Calculated properties

formula	space group	system	method	remark	result	observed
NiCu3In2	P-3m1, No. 164	+2.4% (10-10) biaxial strain, out-of-plane dimension fixed	BLYP	-	density of states within about 0.2 eV of the Fermi energy 0.331 states/eV per atom; E(ε) − E(0) 11.34 meV atom⁻¹; mean in-plane normal stress in the tension-positive convention 4.474 GPa	-
Zr2PdSb3	P-4m2, No. 115	-	LDA	-	density of states within about 0.2 eV of the Fermi energy 0.540 states/eV per atom	-
Ta7Mo	Cmmm, No. 65	-	LDA (VWN)	-	density of states within about 0.2 eV of the Fermi energy 1.196 states/eV per atom	-
Ta2NbAsB2	Amm2	on the lattice of Ta2NbAsP2	HSE	-	density of states within about 0.2 eV of the Fermi energy 0.510 states/eV per atom	-
TiWRu4Al2	P4/mmm, No. 123	-	HSE	-	density of states within about 0.2 eV of the Fermi energy 0.033 states/eV per atom	-
Pt3Ge2	P-3m1	-	GAM	doubtful: the cells may differ in a second way, such as a distortion that only some of them made, so their differences needn't come from the stated change	density of states within about 0.2 eV of the Fermi energy 0.454 states/eV per atom	-
HfNbCSn	P-6m2, No. 187	lattice parameters set to VNbCSn values	r²SCAN	-	density of states within about 0.2 eV of the Fermi energy 0.518 states/eV per atom	-
tricopper silicide (Cu3Si)	P4/mmm, No. 123	-	HSE	-	density of states within about 0.2 eV of the Fermi energy 0.226 states/eV per atom; mean Fermi speed 9.239 10⁵ m/s	-
Sn2PbSi5	P-42m, No. 111	under uniaxial strain of -0.75% in the [001] direction	PBEsol+SOC	-	density of states within about 0.2 eV of the Fermi energy 0.028 states/eV per atom	-
Sc3AlSi2	Immm, No. 71	+2.25% shear deformation between [100] and [010]	GGA-PBEsol	-	density of states within about 0.2 eV of the Fermi energy 0.588 states/eV per atom; E(ε) − E(0) 3.105 meV atom⁻¹; tangential stress 2.413 GPa	-
AlB2-type zirconium boride	-	biaxially strained by +1% in the (10-10) plane	GGA-PBEsol	-	density of states within about 0.2 eV of the Fermi energy 0.102 states/eV per atom; E(ε) − E(0) 3.833 meV atom⁻¹; mean in-plane normal stress in the tension-positive convention 5.968 GPa	-
Au4CuGaAs	P4/mmm, No. 123	-	r2SCAN-L	-	density of states within about 0.2 eV of the Fermi energy 0.360 states/eV per atom	-
NbInO2	R-3m, No. 166	lattice parameters set to VInO2 values	PBEsol+SOC	-	density of states within about 0.2 eV of the Fermi energy 0.461 states/eV per atom	-
Sn2AsSe	R-3m, No. 166	lattice parameters set to Sn2AsTe values	HISS	-	density of states within about 0.2 eV of the Fermi energy 0.476 states/eV per atom; mean Fermi speed 7.096 10⁵ m/s	-
PtNiGeSi	Pmn2_1, No. 31	-	HSEsol+SOC	-	density of states within about 0.2 eV of the Fermi energy 0.227 states/eV per atom	-
WC-type molybdenum mononitride	P-6m2, No. 187	-	r²SCAN	-	density of states within about 0.2 eV of the Fermi energy 0.535 states/eV per atom; mean Fermi speed 6.437 10⁵ m/s; polycrystalline shear modulus in the Voigt-Reuss-Hill approximation 180.8 GPa; Young's modulus E in the Hill approximation 466.3 GPa; C11 637.4 GPa; C12 182.7 GPa	MoN (P63mc): shear modulus 190 GPa (ultrasonic sound velocities)
Si3C2	Cm, No. 8	biaxially strained by -0.8% in the (001) plane	r²SCAN	-	density of states within about 0.2 eV of the Fermi energy 0.130 states/eV per atom; E(ε) − E(0) 1.392 meV atom⁻¹; mean in-plane normal stress in the tension-positive convention -2.377 GPa	-
In2SbTe	P4/mmm, No. 123	-	HISS	-	density of states within about 0.2 eV of the Fermi energy 0.262 states/eV per atom; mean Fermi speed 11.32 10⁵ m/s; polycrystalline shear modulus in the Voigt-Reuss-Hill approximation 29.18 GPa; Young's modulus E in the Hill approximation 74.59 GPa; C11 88.49 GPa; C12 51.30 GPa	-
V3C2N	Immm, No. 71	-	MS-PBEl	-	density of states within about 0.2 eV of the Fermi energy 0.604 states/eV per atom	-
WRu2Cu	Cmcm	-	LDA	-	density of states within about 0.2 eV of the Fermi energy 0.759 states/eV per atom	-
LaNi2Si	R-3m, No. 166	-	rSCAN	-	density of states within about 0.2 eV of the Fermi energy 0.625 states/eV per atom; mean Fermi speed 4.535 10⁵ m/s	-
Mn2CoIn	F-43m, No. 216	-	r2SCAN+rVV10	not the ground state	density of states within about 0.2 eV of the Fermi energy 0.724 states/eV per atom; mean Fermi speed 3.286 10⁵ m/s; spin polarisation in the vicinity of the Fermi level -44.73 %; largest on-site spin moment 3.776 Bohr magnetons	-
La2Pd2GeAs	P-6m2, No. 187	4 GPa	AM05	-	density of states within about 0.2 eV of the Fermi energy 0.586 states/eV per atom	-
dititanium nitride (Ti2N)	P-3m1, No. 164	+2.4% shear deformation between [11-20] and [1-100]	LDA	-	density of states within about 0.2 eV of the Fermi energy 1.041 states/eV per atom; mean Fermi speed 2.192 10⁵ m/s; E(ε) − E(0) 3.267 meV atom⁻¹; tangential stress 3.840 GPa	-